Measurements on Pt0.5Ni0.5 (alloy, disordered fcc, Fm-3m) find a band gap of 0 eV (a metal, no gap). We ran PBEsol+SOC on NiPt in Pmmn, no. 59 and found that its theoretical E_gap is 0.00 eV.

When Al₂Fe₃Ga in P4/mmm, no. 123 is calculated with DFT (PBEsol) (remark: doubtful), the N(E) within ~0.2 eV of EF is 1.089 states/eV per atom, the spin polarisation of the electronic states near the Fermi level is -71.20 %, the MAE (positive for easy axis) is 0.001 meV per atom and the MAE density (easy axis if positive) is 0.019 MJ/m³.

We ran r2SCAN+rVV10 on Co₂Ir₂Mo₃Ta in Fmm2, no. 42 (remark: doubtful: it includes the strain energy of another functional's geometry) and found that its E_f is -0.13 eV per atom.

When Zr3PtPdNiGa3 in P-62m is calculated with TM, the N(E) within ~0.4 eV of EF is 0.426 states/eV per atom.

When beta-acetonitrile (ethanenitrile) (at 2 GPa) is calculated with r2SCAN+D4, the hole effective mass mh* harmonically averaged over directions is 1.500 m_0.

When InMnRh₂ in P4/mmm, no. 123 is calculated with SCAN, the net spin moment is 1.14 Bohr magnetons per atom.

When GeMn₂Se₄ in I4̄2m, no. 121 (-1.6% uniaxial strain along [001]) is calculated with HSE12s, the net spin moment is 0.00 Bohr magnetons per atom.

We ran DFT (PBEsol) on GaHgIr₂ in Fm3̄m, no. 225 and found that its N(E) within ~0.2 eV of EF is 0.342 states/eV per atom, its mean magnitude of the group velocity on the Fermi surface is 6.881 10⁵ m/s, its C11 is 273.8 GPa, its C12 is 202.2 GPa and its C44 is 17.30 GPa.

We ran SevenNet-0 (machine-learned potential) on Li₃SSe₃V in R3m, no. 160 and found that its V/N is 28.5 Å3/atom.

Measurements on AlSb (F-43m) find a volume of 28.86 Å³/atom (diffraction). We ran PET-OMAD-S (machine-learned potential) on wurtzite aluminium antimonide and found that its V/N is 29.1 Å3/atom.

When AlIn₄PSb₄ in Imm2, no. 44 is calculated with DFT (r2SCAN), the E_f is -0.25 eV per atom.

We ran rev-vdW-DF2 on NiRe2O8 in P-3 (spins up-up-down) and found that its mean nearest-neighbour distance is 1.772 Å.

We ran r2SCAN+D4 on C14N2H6SeO in P1 (remark: doubtful) and found that its hole effective mass mh* harmonically averaged over directions is 0.498 m_0.

When Nb8Rh in I4/mmm is calculated with MACE-MPA-0 (machine-learned potential), the Hill-averaged shear modulus GH is 39.19 GPa, the aggregate Young's modulus Y (VRH) is 110.3 GPa, the C11 is 314.0 GPa, the C12 is 145.3 GPa, the C13 is 147.5 GPa and the C33 is 284.4 GPa.

When SrMg2Li6 in Immm is calculated with DFT (PBEsol), the V/N is 24.9 Å3/atom.

We ran vdW-DF-cx on Nb4Mn4Ru4Al3Ga in P-43m (remark: doubtful: it includes the strain energy of another functional's geometry) and found that its E_f is -0.36 eV per atom.